Formula	Symmetry	Case	Functional	Remark	Result	observed
RhLuF6	R-3	-	PET-MAD-S 1.6+D3(BJ) (machine-learned potential)	-	volume 13.8 Å³/atom	-
MnP-type nickel monogermanide	-	-3% biaxial strain in the (001) plane	DFT-PBEsol	-	electronic DOS in a window of about ±0.2 eV centered on the Fermi energy 0.351 states/eV per atom; mean in-plane stress σ∥ (positive = tensile) -7.244 GPa	-
Ga3Sc4N7	Immm	-	DFT-PBEsol	-	volume 10.4 Å³/atom	-
BiCuSrTe3	P21/m	-	DFT-PBEsol	without LO-TO splitting	highest-frequency Γ mode without LO–TO splitting 166 cm⁻¹	-
SnLu4C2Sb	P-6m2	-	DFT-PBEsol	without LO-TO splitting	highest-frequency Γ mode without LO–TO splitting 506 cm⁻¹	-
tantalum(III) nitride (TaN)	Cmcm	-	PET-MAD-S 1.6 (machine-learned potential)	-	volume 10.7 Å³/atom	TaN (P6/mmm): volume 11.28 Å³/atom (diffraction)
CdScLaMg	F-43m	-	DFT (LDA)	-	formation energy per atom -0.16 eV per atom	-
HfTaNbC3	P3m1	+2.4% biaxial strain in the (11-20) plane, other dimensions held	DFT (r2SCAN)	-	average nearest-neighbor distance ⟨dNN⟩ 2.274 Å; minimum distance from C to its nearest neighbors 2.244 Å; maximum first-shell bond length around carbon 2.364 Å	-
Al6As5Sb	C222	-	DFT (r2SCAN)	-	calculated band-gap energy 1.55 eV	-
Li2GaAlSe4	I-42m	-	PET-OMAD-S+D3(BJ) (machine-learned potential)	-	volume 21.7 Å³/atom	-
TiHf7N4	Imm2	-	r2SCAN+SOC	-	formation energy per atom -1.35 eV per atom	-
Hf6Se5S	P-62m	-	hybrid DFT (HSE06)	-	electronic DOS in a window of about ±0.4 eV centered on the Fermi energy 0.241 states/eV per atom; frequency of the highest optical mode at Γ in the computed cell 295.3 cm⁻¹; mixing enthalpy with respect to P63/mmc HfSe and P63/mmc HfS 9.486 meV atom⁻¹	-
PtSn3S6Se2	P3m1	-2.4% uniaxial strain along [11-20]	r2SCAN+D3(BJ)	-	lowest optical-branch frequency at the BZ center (negative for an imaginary mode) 15.09 cm⁻¹	-
FeB-type zirconium monosilicide	-	-	PBEsol+SOC	-	calculated band-gap energy 0.00 eV	band gap 0 eV (B27, metallic, no gap)
KNaS	P63/mmc	-	DFT-PBEsol	-	K0 22 GPa	-
La4NiIn3	Pmm2	-	DFT-PBEsol	without LO-TO splitting	highest-frequency Γ mode without LO–TO splitting 167 cm⁻¹	-
B2 caesium iodide	-	at 1 GPa	PET-OMAD-S (machine-learned potential)	without LO-TO splitting	highest-frequency Γ mode without LO–TO splitting 67 cm⁻¹	CsI (Pm-3m) at ambient pressure: highest zone-centre phonon 63.71 cm⁻¹ (measured phonon dispersion)
Al5Bi3Se3	Pmm2	-	HSE12s+SOC	-	direction-averaged hole mass mh (harmonic mean) 0.124 m₀	-
omega-columbium	P6/mmm	+3% uniaxial strain along [1-100], other dimensions held	HSEsol	-	lowest optical-branch frequency at the BZ center (negative for an imaginary mode) -163.2 cm⁻¹	-
quartz (silicon(IV) oxide)	P3221	-	DFT (r2SCAN)	doubtful: two programs disagree under PBEsol	direction-averaged CLTE at 300 K 10.94 ppm/K; αc at 300 K 7.917 ppm/K	linear thermal expansion coefficient 14.6 10⁻⁶/K (low quartz, polycrystal, 273 to 683 K), linear thermal expansion coefficient 6.8 10⁻⁶/K (along c, 293 K)
RhPdY2	P4/mmm	-	BEEF-vdW	-	ρ0λ along c 10.91 10⁻¹⁶ Ω m²	-
GaSBr	Pmn21	-	rVV10	-	calculated min. direct gap 1.710 eV	-
Cu2ZnBr4	P-42m	at 4.5 GPa	hybrid DFT (HSE06)	without LO-TO splitting	highest-frequency Γ mode without LO–TO splitting 230 cm⁻¹	-
InNbO4	P2/c	-	HSE12s+SOC	-	calculated min. direct gap 5.426 eV	-